First-principles data

IrLaAs [I41md, No. 109], +2% biaxial strain in the (100) plane by DFT (r2SCAN) → volume per atom 22.5 Å³ per atom
β-Ta2H by DFT-PBEsol → volume per atom 12.7 Å³ per atom
Sr2GeN2F2 [P-3m1] by DFT-PBEsol → volume per atom 18.4 Å³ per atom
Ni2SrAs2 [I4/mmm, No. 139] by vdW-DF3-opt1 → volume per atom 17.5 Å³ per atom
Co4Sb3AsS4 [P1] by DFT-PBEsol → volume per atom 15.5 Å³ per atom
CdNa2Cl4 [Cmmm, No. 65] by BEEF-vdW → volume per atom 25.9 Å³ per atom
MgSe [P42/mnm, No. 136], -0.8% biaxial strain in the (100) plane by DFT (r2SCAN) → volume per atom 27.3 Å³ per atom
rhombohedral Bi by DFT-PBEsol → volume per atom 34.4 Å³ per atom [experimental value: volume = 35.38 Å³/atom (diffraction)]
wurtzite GaAs [P63mc], -1.5% biaxial strain in the (11-20) plane by GFN1-xTB (tight binding) → volume per atom 23.6 Å³ per atom [experimental value: unstrained GaAs (F-43m): volume = 22.59 Å³/atom (diffraction)]
PdTa [P4/nmm, No. 129], +1.6% uniaxial strain along [100] by hybrid DFT (HSE06) → volume per atom 16.4 Å³ per atom
ordered Hf1.5Ti1.5In [C222, No. 21] by vdW-DF3-opt1 → volume per atom 19.4 Å³ per atom
Li8Al [I4/mmm] by HSE03 → volume per atom 18.7 Å³ per atom
Zn2CdMgTe2S2 [P2, No. 3] by WC → volume per atom 25.6 Å³ per atom
ZnPb5S5Te [Cm, No. 8] by r²SCAN0 → volume per atom 27.9 Å³ per atom
GaMo2C MAX phase, +2% biaxial strain in the (0001) plane by HSEsol → volume per atom 13.0 Å³ per atom
MgHN [Ama2, No. 40] by DFT (r2SCAN) → volume per atom 9.5 Å³ per atom [experimental value: MgHN (P6/m): volume = 11.87 Å³/atom (300 K, diffraction)]